DFT results

ordered Hf₀.₇₅Ti₀.₂₅RhBi (space group P4̄3m, #215)
functional: rSCAN
volume: 21 Å³ per atom

Ac1 Br2 I1 (space group Cmcm, #63), +3% strain applied along the [010] axis
functional: r²SCAN
volume: 36 Å³ per atom

As1 Ge1 La2 Pd2 (space group P6̄m2, #187), external pressure of 4 GPa
functional: HSE06
volume: 22 Å³ per atom

cubic BAs
functional: PBEsol
volume: 14 Å³ per atom
experiment: volume 13.63 Å³/atom (diffraction)

Ag1 Na2 O2 Rb1 (space group Pnnm, #58)
functional: SevenNet-l3i5 (machine-learned potential)
volume: 20 Å³ per atom

Ba1 Cl5 F1 Si1 (space group I4mm, #107)
functional: PBEsol
volume: 32 Å³ per atom

alpha-LiIO₃
functional: AM05
volume: 13 Å³ per atom
experiment: volume 13.44 Å³/atom (diffraction)

Cs1 H2 Pd1 Rb1 (space group R3m, #160)
functional: PBEsol
volume: 29 Å³ per atom